Calculated properties

SnBe$_2$SiP$_4$ (I-4), (100) slab, 10.5 Å thick film by HISS -> ionisation energy 5.3 eV
NiLaSi$_2$ (R-3m), (11-20) slab, 3.9 Å thick film by PBEsol -> E$_{surf}$ 1.5 J/m²
Ca2MgTe2S (Immm) by PBEsol -> lowest photon energy hν with α ≥ 10 μm⁻¹ 2.921 eV, power reflection coefficient at 589 nm 25.16 %, real part of the complex refractive index at 589 nm 3.013, extinction coefficient at 589 nm 0.004, real part of the complex refractive index at 193 nm 1.484, extinction coefficient at 193 nm 2.111
ZrLaGe (P4/nmm), neutral native lanthanum interstitial (La$_{i}$), 24-site supercell, all Δμ = 0 relative to the elemental phases by HSE06 (remark: doubtful: it includes the strain energy of another functional's geometry) -> formation enthalpy 1.9 eV
Al6N4PSb (Cm), neutral N vacancy (site 3 of 4), 24-atom cell, from the pure elements by r²SCAN+SOC (remark: doubtful: it includes the strain energy of another functional's geometry) -> formation enthalpy 2.9 eV
Ni$_9$ScMg$_2$ (R-3m), calcium substituting for magnesium (Ca$_{Mg}$), 1-in-6 replacement by r2SCAN -> electronic DOS in a window of about ±0.4 eV centered on the Fermi energy 0.860 states/eV per atom, spin polarization P close to the Fermi level -42.54 %, total spin magnetic moment of the cell 9.541 μ_B, largest local spin magnetic moment μ$_{spin}$ 0.459 μ_B
lithium orthovanadate (Li$_3$VO$_4$) (P2/c) by LAK (remark: doubtful: it includes the strain energy of another functional's geometry) -> formation enthalpy -2.6 eV per atom
orthorhombic silicon diphosphide (Pnma) by r²SCAN+D3(BJ) -> lattice constant a 10.11 angstrom, lattice constant b 3.434 angstrom, lattice parameter c 14.03 angstrom
InCu (I4/m), (100) slab, 14.1 Å thick film by PBEsol -> electronic DOS in a window of about ±0.2 eV centered on the Fermi energy 0.369 states/eV per atom
Al$_2$Co (P4/mmm) by rev-vdW-DF2 -> electronic DOS in a window of about ±0.4 eV centered on the Fermi energy 0.451 states/eV per atom
Ni$_4$GeSi (P4mm), iron substituting for nickel (Fe$_{Ni}$) (12-fold site), 1-in-16 replacement by PBEsol -> substitutional energy 0.8 eV
Au5Cu4Ge (P4/mmm), (101) surface, 6.1 Å film by HSE06 (remark: doubtful: it includes the strain energy of another functional's geometry) -> E$_{surf}$ 0.9 J/m²
WSSe (Pnnm), sheet, 2 layers by LDA -> calculated smallest valence-to-conduction band gap at the same k-point 1.658 eV [measured: WSSe (alloy, P63/mmc): optical gap = 1.77 eV (1 layer, micro-photoluminescence peak)]
RhNbBaO$_6$ (P312), (11-20) slab, 7.9 Å thick film by LDA -> electron affinity χ 5.7 eV
AlGa$_6$Sb$_7$ (Imm2), germanium substituting for gallium (Ge$_{Ga}$) (site 2 of 3), 1-in-12 replacement by r2SCAN -> lattice constant a 4.365 angstrom, lattice constant b 30.49 angstrom, lattice parameter c 6.153 angstrom, average bond length at the dopant site (4 nearest neighbors) 2.713 angstrom, volumetric strain based on volume per atom 1.158 %
PtZr$_3$ (Pm-3n) by HSE06 -> calculated electronic band gap 0.0 eV
W$_5$NbCN$_5$ (Pm) by r2SCAN -> avg. distance from W to its 6 NNs 2.191 angstrom
CuTaGe (Pnma), (001) slab, 11.1 Å thick film by HSE12s+SOC (remark: doubtful: it includes the strain energy of another functional's geometry) -> E$_{surf}$ 2.2 J/m²
Cu$_2$Co (P2/m) by PET-OMat-S (machine-learned potential) -> V/N 12 Å^3/atom
K$_2$RbI$_3$ (Immm) by HSE06 -> electron effective mass m* 0.34 m_0
fergusonite lanthanum niobate (C2/c), lutetium substituting for niobium (Lu$_{Nb}$), 1-in-4 replacement by r²SCAN+rVV10 -> total spin magnetic moment of the cell 2 μ_B, largest local spin magnetic moment μ$_{spin}$ 0.680 μ_B
Al$_6$Ni$_5$Pt (P4/mmm), neutral aluminum vacancy (V$_{Al}$) (site 3 of 3), 48-atom supercell by HLE17 -> electronic DOS in a window of about ±0.4 eV centered on the Fermi energy 0.366 states/eV per atom
GeS2 (P42/nmc), C substituting for Ge, 1 in 8 by mBJ -> calculated widest DOS gap near the Fermi level E$_F$ 1.351 eV, calculated highest occupied to lowest unoccupied eigenvalue gap 1.351 eV [measured: undoped GeS2 (phase not stated): band gap = 3.4 eV]
silver zinc phosphate (AgZnPO$_4$) (I-4), (100) slab, 5.1 Å thick film by r2SCAN -> E$_{surf}$ 0.6 J/m²
ilmenite-type ZnSiO3 (R-3), Au substituting for Zn, 1 in 8 by r2SCAN -> total spin magnetic moment of the cell 1 μ_B, largest local spin magnetic moment μ$_{spin}$ 0.505 μ_B
α′-gallium(III) sulfide (Cc), manganese substituting for gallium (Mn$_{Ga}$) (site 1 of 2), 1-in-24 replacement by r2SCAN -> substitutional energy 0.5 eV
Hg$_6$S$_5$Te (C2) by HSE06+D3(BJ) -> calculated widest DOS gap near the Fermi level E$_F$ 1.349 eV, calculated highest occupied to lowest unoccupied eigenvalue gap 1.349 eV
GaRu$_4$Ti$_5$ (P4/mmm) by HSE06 (remark: doubtful: it includes the strain energy of another functional's geometry) -> formation enthalpy -0.9 eV per atom
chalcopyrite zinc silicon phosphide (I-42d), rhodium substituting for zinc (Rh$_{Zn}$), 1-in-8 replacement by r2SCAN -> substitutional energy 1.0 eV
potassium trifluoroargentate(II) (KAgF$_3$) (Pnma), (001) slab, 12.0 Å thick film by HSE06 -> electronic DOS in a window of about ±0.2 eV centered on the Fermi energy 0.181 states/eV per atom
CoNi3 (Imm2) by MEAM (force field) (remark: without LO-TO splitting) -> ω$_{max}$(Γ) 311 1/cm
scheelite thulium vanadate, (001) slab, 5.5 Å thick film by HSE06 -> ionisation energy 8.5 eV